Li2BaMnV2O8 (P-3): theory against experiment

### Volume
| source | value | notes |
|---|---|---|
| expt. | 12.64 Å³/atom | 293 K, diffraction |
| r2SCAN+U | 12.47 Å³/atom | calculated |

### Lattice constant c
| source | value | notes |
|---|---|---|
| expt. | 7.303 Å | 293 K, diffraction |
| r²SCAN | 7.236 Å | calculated |
| HSE | 7.297 Å | calculated |

### Lattice constant a
| source | value | notes |
|---|---|---|
| expt. | 5.289 Å | 293 K, diffraction |
| HSE | 5.265 Å | calculated |
| r²SCAN | 5.254 Å | calculated |